Calculated properties

Task: estimate the PBEsol result for a neutral B vacancy in W2B (I4/mcm) (24-atom cell).
Answer: density of electronic states g(E) within roughly 0.4 eV on either side of the Fermi level 0.538 states/eV per atom

Task: estimate the LDA result for the (0001) surface plane of Au2 Ga2 In1 (P6_3/mmc, no. 194) (19.3-Å-thick slab) (remark: doubtful: it includes the strain energy of another functional's geometry).
Answer: surface energy σ 1.05 J/m²

Q: What does r²SCAN give for a neutral Ta monovacancy (v_{Ta}) in C15 TaV2 (Fd-3m, no. 227) (Ta-rich environment, 24 atoms per supercell)?
A: The E_form is 5.79 eV.

Task: estimate the PBEsol result for the (311) surface plane of Al2 Pd1 (Fm-3m, no. 225) (5.3-Å-thick slab).
Answer: WF 4.47 eV

Q: What does LDA give for Ag1 Au2 Hf1 Zr5 (Fmm2, no. 42)?
A: The density of electronic states g(E) within roughly 0.2 eV on either side of the Fermi level is 0.608 states/eV per atom.

Task: estimate the MACE-MPA-0 (machine-learned potential) result for the (100) surface of FeB-type TiSi (Pnma) (9.7 Å film).
Answer: surface energy σ 2.29 J/m²

Task: estimate the PBE result for Nb1 O1 S7 Ta1 W2 (Cm, no. 8) (remark: doubtful: the cell and its end members may not have kept one structure).
Answer: enthalpy of mixing ΔH_mix from the Cmm2 end members TaNbW2O8 and TaNbW2S8 49.95 meV atom⁻¹

Task: estimate the LDA result for the (001) surface plane of pyrite iron(II) disulfide (5.3-Å-thick slab) (remark: doubtful).
Answer: ⟨dNN⟩ 2.142 angstrom, film thickness measured between the outermost atomic centers 3.803 angstrom and separation of the closest pair of atoms 2.137 angstrom

Q: What does MACE-MPA-0 (machine-learned potential) give for GeC3Si4O16 (C2)?
A: The ΔHf is -2.04 eV/atom.

Task: estimate the PET-OMAD-S (machine-learned potential) result for a neutral Ga vacancy (site 2 of 2) in InGa2AlSe6 (R3) (30-atom cell, from the pure elements).
Answer: E_form 3.10 eV

Q: What does PBE+D3 give for Ge2 Pb1 Sn1 (P3m1, no. 156)?
A: The density of electronic states g(E) within roughly 0.2 eV on either side of the Fermi level is 0.099 states/eV per atom.

Q: What does PET-OMat-S (machine-learned potential) give for C6 Si5 Sn1 (P3m1, no. 156)?
A: The isotropic shear modulus μ (Hill approximation) is 156.2 GPa, the VRH-averaged elastic modulus E is 365.0 GPa, the elastic constant C11 is 400.8 GPa, the elastic constant C12 is 88.02 GPa, the elastic constant C13 is 48.87 GPa and the elastic constant C33 is 479.8 GPa.

Task: estimate the r²SCAN result for the (11-20) surface of δ-WN (P-6m2) (14.3 Å film) (remark: doubtful: it includes the strain energy of another functional's geometry).
Answer: surface energy σ 1.85 J/m²

Task: estimate the PBE result for Ga1 In1 N3 Sc1 (P2_1/m, no. 11) (remark: without LO-TO splitting).
Answer: maximum zone-center phonon frequency (no LO-TO splitting) 614 cm⁻¹

Q: What does PBE give for the (100) surface plane of Al2 Sc1 Ta1 (Pmn2_1, no. 31) (7.6-Å-thick slab)?
A: The density of electronic states g(E) within roughly 0.2 eV on either side of the Fermi level is 0.833 states/eV per atom.

When InTaO4 (P2/c) is measured, the volume is 11.98 Å³/atom (diffraction).
Task: estimate the PW91 result for wolframite InTaO4 (P2/c).
Answer: atomic volume 12.6 Å^3/atom